DFT results

Nb2CN (space group Pnnm) was studied in DFT-PBEsol, where its D(E) averaged from about 0.4 eV below to about 0.4 eV above EF equals 0.414 states/eV per atom.
Within DFT-r2SCAN, O(N) in TiMoN (space group C2/c, no. 15) (1 in every 10 substituted) is found to have a D(E) averaged from about 0.4 eV below to about 0.4 eV above EF of 0.529 states/eV per atom.
Within DFT-PBEsol, RuNiGe₂ (space group P2₁, no. 4) is found to have a formation energy of -0.34 eV per atom.
Experiment gives GeO2 (rutile, P42/mnm) a band gap of 4.68 eV. α-cristobalite GeO₂ (space group P4₁2₁2, no. 92) was studied in HSE03, where its theoretical minimum direct band gap equals 4.829 eV.
Within SevenNet-0 (machine-learned potential), Sc3In2N5 (space group C2/m) is found to have a G_VRH of 92.30 GPa, a modulus of elasticity (Hill average) of 237.0 GPa, a polycrystalline Poisson's ratio ν (Hill average) of 0.284, a polycrystalline P-wave velocity of 7.155 km/s, an isotropic aggregate VS of 3.933 km/s and a ΘD (elastic) of 568.6 K.
In experiments on LaSbOSe2 (P4/nmm), the band gap is 1.0 eV (powder, diffuse reflectance). Within HSEsol, LaSbOSe₂ (space group P4/nmm, no. 129) (remark: doubtful: the step to a band edge, which was taken from another method's bands, may not hold here) is found to have a theoretical band gap of 0.23 eV.
Within DFT (LDA), MoReS₂Te₂ (space group Imm2, no. 44) is found to have a D(E) averaged from about 0.4 eV below to about 0.4 eV above EF of 0.435 states/eV per atom.
In experiments on bulk Li (bcc, Im-3m), the band gap is 0 eV (a metal, no gap). The (1 1 0) surface of bcc Li (12.1 Å thick film) was studied in DFT-PBE, where its theoretical band gap equals 0.00 eV.
Within PBEsol+D3(BJ), a nanosheet of BiSbTe₃ (space group R3m, no. 160) (2-layer slab) is found to have an ionization potential (IP) of 4.73 eV.
The (1 1 0) surface of HfNbCN (space group P4/mmm, no. 123) (6.7 Å thick film) was studied in PET-OMat-S (machine-learned potential), where its E_surf equals 1.23 J/m2.
Neutral Ru(Nb) in NbRu₂Al (space group P4/mmm, no. 123) (32-site supercell, all Δμ = 0 relative to the elemental phases) was studied in PET-OMat-S (machine-learned potential), where its formation enthalpy equals 1.27 eV.
The (1 0 0) surface of ordered ZnS₀.₈Te₀.₂ (space group I4̄m2, no. 119) (7.8 Å thick film) was studied in PET-OMat-S (machine-learned potential), where its E_surf equals 0.31 J/m2.
Si(P) (next to 1 B) in Al₃B₂P₂As₃ (space group R3m, no. 160) (1 in every 6 substituted) was studied in DFT-PBE, where its a-axis lattice constant equals 3.719 Å, its c lattice constant equals 46.97 Å, its mean separation between the doped site and its nearest neighbour (NN) equals 1.996 Å and its per-atom volume change ΔV/V0 equals 0.452 %.
Within rev-vdW-DF2, Si₂WGeO₈ (space group I4̄2m, no. 121) is found to have an atomic volume of 12.4 A^3/atom.
BeSiP2 (space group R3m) was studied in HSE06@PBE, where its theoretical band gap equals 0.94 eV.
BiSbSe₃ (space group R3m, no. 160) was studied in rev-vdW-DF2, where its formation energy equals -0.33 eV per atom.